Computed values

With r2SCAN, we obtain for La2Ni3Ge (P-6m2) a formation energy per atom of -0.50 eV per atom.

Calculations on AuCu3-type YSn3 (Pm-3m) with r2SCAN yield a formation energy per atom of -0.40 eV per atom. In experiments on YSn3 (Pm-3m), the formation enthalpy is -209.2 kJ/mol, or -0.5421 eV/atom (calorimetry).

Calculations on LiP5 (Pna2_1) with HSE06+D3 yield a formation energy per atom of -0.25 eV per atom.

Calculations on X2-Lu2SiO5 (C2/c) with r2SCAN yield a formation energy per atom of -3.62 eV per atom.

Calculations on NdRhCu (Pnma) with r2SCAN yield a formation energy per atom of -0.45 eV per atom.

Calculations on MgSc2S3 (P-3m1) with r2SCAN yield a formation energy per atom of -1.95 eV per atom.

Calculations on Gd3AlO6 (Cmc21) with r2SCAN+rVV10 yield a formation energy per atom of -3.69 eV per atom.

With r2SCAN, we obtain for BaCu8P4 (I4/m) a formation energy per atom of -0.35 eV per atom.